Computed values

* Mo2Ru in P-3m1: DFT-r2SCAN lowest optical phonon at the zone centre (negative if imaginary) -49.65 cm⁻¹
* yttrium fluorosulfide in Pnma, -2% equibiaxial strain in (001): DFT-r2SCAN lattice constant a 11.22 Å, lattice constant b 3.941 Å, lattice constant c 5.392 Å, density 3.900 g/cm³, mean distance to the nearest neighbour 2.408 Å, shortest distance from S to its first shell of neighbours 2.711 Å [measured: unstrained YSF (hexagonal β, P63/mmc): density 3.97 g/cm³ (X-ray density)]
* CeFeGe3 in I4mm: DFT-PBEsol (remark: without LO-TO splitting) highest zone-center phonon 333 cm-1
* Mg4SnGeO8 in F-43m: DFT-PBEsol formation energy -2.34 eV/atom
* SbSF in Pnma: r2SCAN+D3(BJ)-ATM+SOC formation energy -1.24 eV/atom
* Bi₂In₂S₅O in P1, (010) in-plane biaxial strain of -2.25%, no out-of-plane cell relaxation: DD-PBE0 calculated smallest direct gap 2.392 eV
* CaAg2GeS4 in I222: HISS+SOC electron effective mass 0.26 m_e
* 4H-zinc sulfide: DFT (LDA) calculated band gap 1.93 eV [measured: band gap 3.85 eV (4H)]
* K₃H₂F in Immm, under an applied pressure of 3 GPa: DD-PBE0 calculated band gap 7.10 eV
* LaPd₂Al in P6₃/mmc: DFT-r2SCAN resistivity at 300 K 19.9 μΩ cm
* phi-AgIn₂ in I4/mcm, -3% equibiaxial strain in (110): HISS volume 21.9 Å³/atom [measured: unstrained AgIn2 (I4/mcm): volume 22.17 Å³/atom (diffraction)]
* In₄GaP₄As in I-4m2: mTASK calculated band gap 1.62 eV